Simulation summary

Task: estimate the r²SCAN+rVV10 result for CsZnBr3 (cesium zinc bromide) (space group Pm-3m, No. 221).
Answer: first-step mass loss due to Br release 18.2 %

Q: What does r²SCAN+D4 give for NH3Br (space group R3m, No. 160)?
A: The mean atomic volume is 13 Å³ per atom.

Task: estimate the GGA-PBE result for CeMg2Ge2 (cerium magnesium germanide) (space group P-3m1, No. 164).
Answer: formation energy per atom -0.5 eV/atom

Task: estimate the r2SCAN meta-GGA result for CsNi(CN)2Cl (space group I4/mmm).
Answer: formation energy per atom -0.5 eV/atom

Task: estimate the r²SCANh result for Li3TaS4 (lithium tantalum sulfide) (space group I-42m, No. 121).
Answer: formation energy per atom -1.4 eV/atom

Q: What does r²SCAN+U+rVV10 give for Tl8Co3Cl14 (thallium cobalt chloride) (space group C2, No. 5)?
A: The mean atomic volume is 26 Å³ per atom.

Task: estimate the r2SCAN meta-GGA result for ZnBe4O5 (zinc beryllium oxide) (space group P21, No. 4) (gap: HSE06, wavelength: 589, thickness: 500).
Answer: calculated Kane energy EP of the lowest direct interband transition 2.67 eV

Q: What does r²SCAN+U give for Sr3Co2O4Cl2 (space group I4/mmm)?
A: The mean atomic volume is 16 Å³ per atom.

Task: estimate the r²SCAN+rVV10 result for BaMnTe2 (barium manganese telluride) (space group P4/nmm, No. 129).
Answer: crystal density 5.49 g/cc and cohesive energy Ec 3.95 eV/atom

Task: estimate the r2SCAN meta-GGA result for YFe4P12 (yttrium iron phosphide) (space group Im-3, No. 204).
Answer: bulk modulus K 166 GPa
As measured, YFe4P12 (Im-3) has a bulk modulus of 144 GPa (synchrotron powder XRD in diamond anvil cell to 10 GPa).

Q: What does r²SCAN+rVV10 give for EuVO4 (space group I41/amd) (remark: the magnetic order is undecided)?
A: The largest atom-resolved magnetic moment is 5.92 μ_B, the μ_0M_s is 0.85 T and the min(E_non-FM) − EFM is 0.0 meV per magnetic atom.

Task: estimate the r²SCAN+rVV10 result for CrTiO4 (chromium titanium oxide) (space group I-4m2, No. 119) (remark: the magnetic order is undecided).
Answer: largest atom-resolved magnetic moment 1.75 μ_B, μ_0M_s 0.36 T, Fermi-level spin polarization magnitude 100 % and min(E_non-FM) − EFM 1.3 meV per magnetic atom

Task: estimate the r2SCAN meta-GGA result for LaRe3CoB4 (lanthanum rhenium cobalt boride) (space group P-1, No. 2).
Answer: magnetic moment per atom 0.0 μB/atom

Q: What does HSE06 hybrid DFT give for monoclinic LiVO3 (space group C2/c)?
A: The calculated electronic band gap is 4.6 eV.
In the lab, LiVO3 (C2/c) shows a band gap of 3.1 eV (powder, 295 K, diffuse reflectance).

Q: What does PBE0 give for Li3CrH2O2 (space group Cmmm, No. 65)?
A: The calculated minimum direct band gap is 5.19 eV and the crystal density is 2.78 g/cc.

Q: What does r²SCAN+rVV10 give for Li2SeBr6 (space group P-31m, No. 162)?
A: The magnetic moment per atom is 0.0 μB/atom.

Task: estimate the r2SCAN meta-GGA result for ZrCu4P3 (zirconium copper phosphide) (space group R-3m, No. 166).
Answer: magnetic moment per atom 0.0 μB/atom

Q: What does r²SCAN+rVV10 give for K4Au(N3)2Cl (space group P-3m1, No. 164)?
A: The crystal density is 2.70 g/cc, the formation energy with respect to competing phases is 67 meV atom⁻¹ and the cohesive energy Ec is 3.66 eV/atom.

Q: What does r²SCAN+rVV10 give for Bi3InTe6 (bismuth indium telluride) (space group R3m, No. 160)?
A: The mean atomic volume is 34 Å³ per atom.

Q: What does r2SCAN meta-GGA give for SrPtO3 (strontium platinum oxide) (space group R-3, No. 148)?
A: The mean atomic volume is 14 Å³ per atom.

Task: estimate the r2SCAN meta-GGA result for V4SnTe (vanadium tin telluride) (space group I4mm, No. 107).
Answer: largest atom-resolved magnetic moment 1.80 μ_B, μ_0M_s 0.00 T and Fermi-level spin polarization magnitude 0.0 %

Task: estimate the r2SCAN meta-GGA result for intermetallic Hf2NiOs (space group Fm-3m, No. 225).
Answer: magnetic moment per atom 0.0 μB/atom

Q: What does r2SCAN meta-GGA give for Y3CHSe2 (space group R3m)?
A: The magnetic moment per atom is 0.0 μB/atom.

Q: What does r²SCAN+rVV10 give for Mn2PN3 (space group P1, No. 1)?
A: The mean atomic volume is 11 Å³ per atom.

Q: What does HSE06 hybrid DFT give for NaBiF6 (space group Fm-3m)?
A: The calculated minimum direct band gap is 5.27 eV.

Q: What does r²SCAN+U give for CrSi2O6 (space group P42/mnm, No. 136)?
A: The mean atomic volume is 8 Å³ per atom.

Task: estimate the r2SCAN meta-GGA result for LuMnRh2 (space group Fm-3m).
Answer: magnetic moment per atom 1.2 μB/atom

Task: estimate the GGA-PBE result for intermetallic BaYbSn (space group Pnma, No. 62).
Answer: magnetic moment per atom 0.0 μB/atom

Task: estimate the r²SCAN+U result for magnesium metavanadate (space group I4/mmm, No. 139) (no spin).
Answer: crystal density 1.49 g/cc

Task: estimate the r2SCAN meta-GGA result for intermetallic ScOs2 (space group Fd-3m, No. 227).
Answer: mean atomic volume 17 Å³ per atom

Task: estimate the r²SCAN+rVV10 result for KRe3O2N4 (space group Cm, No. 8).
Answer: bulk modulus K 108 GPa

Task: estimate the r2SCAN meta-GGA result for BiGaO3 (space group R3c).
Answer: crystal density 8.95 g/cc, formation energy with respect to competing phases 51 meV atom⁻¹ and cohesive energy Ec 4.38 eV/atom